## FeZnSi₂O₆ [No. 15]
r2SCAN+U results
calculated bandgap energy: 2.6 eV

## thorium(IV) oxide [No. 129]
r2SCAN meta-GGA results
V/N: 14 Å³ per atom
observed: ThO2 (Fm-3m): volume = 14.63 Å³/atom (diffraction)

## gallium monoselenide [No. 12]
DD-r2SCANH with spin-orbit coupling results
calculated bandgap energy: 2.7 eV
observed: GaSe (hexagonal layered, P-6m2): band gap = 2.01 eV (300 K, photoluminescence)

## In₃Ni₂Li₃ [No. 122]
r2SCAN meta-GGA results
ρ_calc: 6.48 g/cc
decomposition energy (negative if stable): 38 meV atom⁻¹
atomization energy per atom: 2.91 eV/atom
DOS at the Fermi level: 0.37 per eV per atom

## Cu₆NaAs₃ [No. 8]
r2SCAN meta-GGA results
E_form: -0.1 eV/atom

## CuNbTi [No. 129]
r2SCAN meta-GGA results
net spin moment: 0.0 μB/atom

## CuBrCl5 [P-1]
r2SCAN+rVV10 results
ρ_calc: 2.76 g/cc
decomposition energy (negative if stable): 107 meV atom⁻¹
atomization energy per atom: 2.07 eV/atom

## BiBaO₂I [No. 63]
r2SCAN+rVV10 results
ρ_calc: 6.76 g/cc
atomization energy per atom: 4.45 eV/atom

## HgPbF₆ [No. 148]
r2SCAN+rVV10 results
ρ_calc: 7.09 g/cc
decomposition energy (negative if stable): 9 meV atom⁻¹
atomization energy per atom: 3.07 eV/atom

## Al₂YSi₂ [No. 164]
r2SCAN meta-GGA results
E_form: -0.4 eV/atom

## GdLa₃O₄Cl₄ [No. 25]
r2SCAN meta-GGA results
ρ_calc: 5.65 g/cc
decomposition energy (negative if stable): 7 meV atom⁻¹
atomization energy per atom: 6.17 eV/atom

## InZn₃KO₅ [No. 11]
HSE06 hybrid DFT results
calculated minimum direct energy gap: 2.66 eV

## FeCsF₄ [No. 189]
r2SCAN meta-GGA results
ρ_calc: 4.18 g/cc
decomposition energy (negative if stable): -11 meV atom⁻¹
atomization energy per atom: 4.31 eV/atom

## CsBe2GeAs3 [Ama2]
r2SCAN meta-GGA results
net spin moment: 0.0 μB/atom

## Fe4Co5Ge3 [Imm2]
r2SCAN meta-GGA results
E_form: -0.2 eV/atom

## GaInBa [No. 186]
r2SCAN meta-GGA results
net spin moment: 0.0 μB/atom

## M'-lutetium orthotantalate
r2SCANh results
net spin moment: 0.0 μB/atom

## MnCr2O6 [C2/m]
r2SCAN meta-GGA results
V/N: 10 Å³ per atom

## OsNiP [No. 62]
r2SCAN meta-GGA results
E_form: -0.2 eV/atom

## CsMnO2 [I-42d], transition: Curie
r2SCAN linear response results
paramagnetic Curie temperature θp from linear-response theory: 617 K
linear-response magnon bandwidth W: 200 meV

## IrCa₃ [No. 136]
r2SCAN meta-GGA results
E_form: -0.2 eV/atom

## Th₂EuSrP₄ [No. 119]
r2SCAN+U results
energy of the trivalent state relative to the divalent state: 0.44 eV per ion
relative volume decrease for the 2+ → 3+ valence transition: 4.5 %

## Pt₄Se₃Br₂ [No. 119]
r2SCAN+rVV10 results
net spin moment: 0.0 μB/atom

## InNaS₂ [No. 166]
r2SCAN meta-GGA results
ρ_calc: 3.99 g/cc
decomposition energy (negative if stable): -72 meV atom⁻¹
atomization energy per atom: 3.45 eV/atom